Computed values

According to EAM (force field), WMo8 (I4/mmm) has an atomic volume of 15.7 A^3/atom.

At the DFT-LDA level, elemental selenium (#12) shows an atomic volume of 25.4 A^3/atom. Measurements on Se (P21/c) find a volume of 28.47 Å³/atom (173 K, diffraction).